AlN [P63/mmc], at 2 GPa | rev-vdW-DF2 | calculated energy band gap: 1.81 eV; vs experimental value: AlN (2H, P63mc) at ambient pressure: band gap 6.2 eV (direct)
Zn2PBr [R3m, #160], biaxial ε∥ = +1%, (0001) plane | DFT-LDA | atomic volume: 22.2 Å³/atom
LaRu3Si2 [P6/mmm, #191], -1.5% uniaxial strain parallel to [0001] | DFT (PBE) | atomic volume: 16.9 Å³/atom; vs experimental value: unstrained LaRu3Si2 (P63/m): volume 16.55 Å³/atom (diffraction)
SnSiGe2 [C2/m], +1% biaxial strain in the (001) plane | GFN1-xTB (tight binding) | energy relative to the unstrained structure: 1.740 meV per atom | average in-plane stress (tensile positive): 1.085 GPa
titanium mononitride (TiN) [Fm-3m, #225], at the lattice parameters of ZrN | r2SCAN+SOC | DOS within ~0.2 eV of EF: 0.589 states/eV per atom | mean Fermi velocity ⟨vF⟩: 5.431 10⁵ m/s
B2 TaRu [Pm-3m] | r2SCAN meta-GGA | calculated density: 14.86 g cm⁻³ | average nearest-neighbor distance ⟨dNN⟩: 2.735 Å | a-axis length: 3.159 Å | minimum distance from Ru to any other atom: 2.735 Å; vs experimental value: a = 3.187 Å (diffraction); TaRu (L1_0, P4/mmm): density 14.83 g/cm³
VWC2 [Pmm2, #25], biaxial ε∥ = -3%, (001) plane | SCAN | DOS within ~0.2 eV of EF: 0.630 states/eV per atom | mean Fermi velocity ⟨vF⟩: 3.269 10⁵ m/s
yttrium(III) oxide (Y2O3) [P-421c, #114], biaxial ε∥ = +0.8%, (110) plane | r2SCAN meta-GGA | calculated energy band gap: 3.84 eV; vs experimental value: unstrained Y2O3 (Ia-3): band gap 5.6 eV (approximate value)
MgLi2 [Fd-3m], +1% biaxial strain in the (001) plane | SevenNet-0 (machine-learned potential) | energy relative to the unstrained structure: 0.452 meV per atom | average in-plane stress (tensile positive): 0.366 GPa
InGaS2 [P-6m2, #187], at 1.5 GPa | PBE+D3(BJ) | atomic volume: 22.9 Å³/atom
MoPtS3Se [Pm] | DFT (PBEsol) | magnetic moment: 0.00 μ_B/atom
HfTaGe2 [P4/mmm, #123] | rev-vdW-DF2 | wavenumber of the lowest-lying optical phonon at the Brillouin zone centre (negative if imaginary): 35.93 cm-1
L12 NbCo3 [Pm-3m, #221], biaxial ε∥ = -3%, (001) plane | DFT (PBEsol) | DOS within ~0.2 eV of EF: 0.960 states/eV per atom | mean Fermi velocity ⟨vF⟩: 2.717 10⁵ m/s | energy relative to the unstrained structure: 29.18 meV per atom | average in-plane stress (tensile positive): -14.01 GPa
Mn3ZnSSe3 [Pm, #6] | DFT (PBE) | maximum site-projected spin moment: 4.266 μB | orientationally averaged effective hole mass (harmonic average): 0.339 mₑ
Si7Ge3Sn4 [Imm2, #44], +1% uniaxial strain parallel to [010] | r2SCAN meta-GGA | a-axis length: 4.076 Å | unit cell dimension b: 4.152 Å | cell length c: 40.72 Å | calculated density: 4.286 g cm⁻³ | average nearest-neighbor distance ⟨dNN⟩: 2.478 Å | shortest bond length from Ge to its first coordination sphere: 2.440 Å
Pb3CdSn2S6 [Cmmm] | DFT (PBEsol) | enthalpy of formation: -0.51 eV atom⁻¹
alpha-caesium chloride, at 0.5 GPa | DFT (PBEsol) | calculated energy band gap: 5.18 eV; vs experimental value: CsCl (Pm-3m) at ambient pressure: band gap 8.3 eV
RbMg2AsSe [I-4m2], -1.5% biaxial strain in the (001) plane | LDA (VWN) | calculated energy band gap: 0.61 eV
SmNiB2 [P41, #76] | DFT (PBE) | atomic volume: 14.2 Å³/atom
eta2-AlCu [C2/m], +1.6% biaxial strain in the (100) plane | EAM (force field) | atomic volume: 13.6 Å³/atom; vs experimental value: unstrained AlCu (C2/m): volume 14.03 Å³/atom (diffraction)
HfNiSi [F-43m, #216] | LAK (remark: without LO-TO splitting) | top zone-centre optical mode: 304 cm-1
hexagonal CsMgCl3 [P63/mmc] | revPBE | calculated minimum direct band gap: 5.385 eV; vs experimental value: band gap 8.5 eV
YLuO3 [P63/mmc, #194], under uniaxial strain of -3.6% in the [0001] direction, other dimensions fixed | DFT (PBEsol) | average nearest-neighbor distance ⟨dNN⟩: 2.148 Å | shortest bond length from Lu to its first coordination sphere: 2.100 Å | longest Lu–X distance (X = first-shell neighbor): 2.125 Å
Si3C2Ge [P3m1, #156] | MACE-MPA-0 (machine-learned potential) | C44: 10.61 GPa | polycrystalline Poisson's ratio ν (Hill average): 0.357
L10 titanium monoaluminide | DFT-LDA | atomic volume: 15.2 Å³/atom
Sb2WO6 [Aea2], -3% biaxial strain in the (001) plane | DFT-LDA | longest W–X distance (X = first-shell neighbor): 2.034 Å | strain perpendicular to the (001) plane: 2.056 %
MgCd3Te4 [P3m1, #156], +1% uniaxial strain parallel to [11-20] | MACE-MPA-0 (machine-learned potential) | atomic volume: 36.5 Å³/atom
Al5As2Sb3 [R3m, #160], at the lattice parameters of Ga5As2Sb3 | TPSS | electron effective mass m*: 0.12 mₑ
fluorite-type cobalt disilicide, +2% biaxial strain in (001), no Poisson relaxation | DFT (PBEsol) | wavenumber of the lowest-lying optical phonon at the Brillouin zone centre (negative if imaginary): 307.4 cm-1
MnP-type iron(III) phosphide [Pnma, #62], biaxial ε∥ = +2%, (001) plane | DFT (PBEsol) (remark: not the ground state) | a-axis length: 5.198 Å | unit cell dimension b: 3.067 Å | cell length c: 5.621 Å | calculated density: 6.436 g cm⁻³ | average nearest-neighbor distance ⟨dNN⟩: 2.213 Å | shortest bond length from Fe to its first coordination sphere: 2.213 Å; vs experimental value: FeP (orthorhombic MnP-type, Pnma): a = 5.197, b = 3.099, c = 5.794 Å (300 K, Pnma setting, diffraction, on the paper's own axes); unstrained FeP (orthorhombic, Pnma): density 6.07 g/cm³
nickel monosilicide (NiSi) [Pmmn, #59], biaxial ε∥ = -2.4%, (100) plane | DFT (PBEsol) | a-axis length: 3.102 Å | unit cell dimension b: 3.179 Å | cell length c: 4.570 Å | calculated density: 6.395 g cm⁻³ | average nearest-neighbor distance ⟨dNN⟩: 2.278 Å | shortest bond length from Si to its first coordination sphere: 2.278 Å; vs experimental value: NiSi (Pmmn): a = 3.027 Å (powder XRD, on the paper's own axes); unstrained NiSi (B31 (MnP type), Pnma): density 5.86 g/cm³
Ru3NiCuAl3 [Amm2], +1% biaxial strain in the (001) plane, other dimensions held | r2SCAN meta-GGA | DOS within ~0.2 eV of EF: 0.907 states/eV per atom